With GGA-PBE, we obtain for PbCaRu2O6 (I-42m) an atomic volume of 12.2 Å^3/atom.

Calculations on cesium hexafluorostannate (P-3m1) with PET-MAD-S 1.6 (machine-learned potential) yield an atomic volume of 19.1 Å^3/atom.

When PbSe (Fm-3m) is measured, the volume is 28.67 Å³/atom (298 K, diffraction). With r²SCAN, we obtain for rock-salt lead(II) selenide (Fm-3m) an atomic volume of 29.5 Å^3/atom.

When ScAlO3 (Pnma) is measured, the volume is 9.30 Å³/atom (293 K, diffraction). Calculations on scandium aluminate (R3c) with GGA-PBE yield an atomic volume of 10.1 Å^3/atom.

Calculations on ordered YHfZr0.5Ti1.5 (Fmm2) with GGA-PBE yield an atomic volume of 22.9 Å^3/atom.

Calculations on ordered NiGe0.5Si0.5 (P2_1/m) with GGA-PBEsol yield an atomic volume of 12.5 Å^3/atom.

With PET-MAD-S 1.6 (machine-learned potential), we obtain for TaNb2C3 (Immm) an atomic volume of 11.3 Å^3/atom.

With GGA-PBE, we obtain for TeS3 (Im-3m) an atomic volume of 21.0 Å^3/atom.

Calculations on strontium hexaboride (Pm-3m) with GGA-PBEsol yield an atomic volume of 10.4 Å^3/atom.

Calculations on Y2Re4SiGeC2 (Amm2) with revPBE yield an atomic volume of 16.2 Å^3/atom.

Calculations on TaW2 (P-3m1) with EAM (force field) yield an atomic volume of 16.5 Å^3/atom.

Calculations on ZrTiLi2 (Imma) with PET-OMat-S (machine-learned potential) yield an atomic volume of 20.3 Å^3/atom.

With SevenNet-l3i5 (machine-learned potential), we obtain for ordered In0.5Ga0.5N (Cm) an atomic volume of 13.8 Å^3/atom.

With PBE+D3(BJ), we obtain for MoReS4 (Pmma) an atomic volume of 17.0 Å^3/atom.

Experimentally, CuInTe2 (I-42d) has a volume of 29.33 Å³/atom (diffraction). With PET-MAD-S 1.6 (machine-learned potential), we obtain for CuInTe2 (P3m1) an atomic volume of 30.2 Å^3/atom.

With PBE+D3(BJ), we obtain for SnSSe (P2_1/m) an atomic volume of 24.0 Å^3/atom.

In the lab, YTaO4 (P2/c) shows a volume of 12.21 Å³/atom (diffraction). With GGA-PBE, we obtain for M'-YTaO4 (P2/c) an atomic volume of 12.6 Å^3/atom.

Calculations on NaCl-type barium monoxide with RPBE yield an atomic volume of 22.6 Å^3/atom.

When Ni3Sn (Fm-3m) is measured, the volume is 13.37 Å³/atom (diffraction). With PET-OMat-S (machine-learned potential), we obtain for Ni3Sn (Pmmn) an atomic volume of 12.9 Å^3/atom.

With GGA-PBEsol, we obtain for NbZrZn2 (Cmm2) an atomic volume of 16.5 Å^3/atom.

Calculations on SnPb3Se4 (Pm-3m) with MACE-MPA-0 (machine-learned potential) yield an atomic volume of 29.6 Å^3/atom.

Calculations on ordered W0.5Mo0.5STe (Cm) with r2SCAN+D3(BJ) yield an atomic volume of 21.3 Å^3/atom.

Calculations on LiMgPdSn-type VFeCoAl with SevenNet-0 (machine-learned potential) yield an atomic volume of 11.8 Å^3/atom.

With Stillinger-Weber (force field), we obtain for ordered Cd0.5Zn0.5Se (R3m) an atomic volume of 25.1 Å^3/atom.